PET-MAD-S 1.6 (machine-learned potential) run on BiInSb4Te9, 2D form, -0.8% biaxial strain in its plane finished: energy relative to the unstrained cell = 0.895 meV/atom, mean in-plane stress, positive in tension = -0.570 N/m
PBEsol run on CdBi2O6 [C2/m, #12] finished: volume = 14.9 Å³ per atom; vs expt.: CdBi2O6 (P321): volume = 13.93 Å³/atom (diffraction)
MACE-MPA-0 (machine-learned potential) run on GeC5Si2 [Cm, #8], -2% uniaxial strain along [100] finished: energy relative to the unstrained cell = 5.646 meV/atom, uniaxial stress, positive in tension = -9.411 GPa
PBE run on PdNi3Si4 [Pm], +1% uniaxial strain along [100], other dimensions held finished: density of states within about 0.2 eV of the Fermi level = 0.317 states/eV per atom, energy relative to the unstrained cell = 1.036 meV/atom, uniaxial stress, positive in tension = 2.720 GPa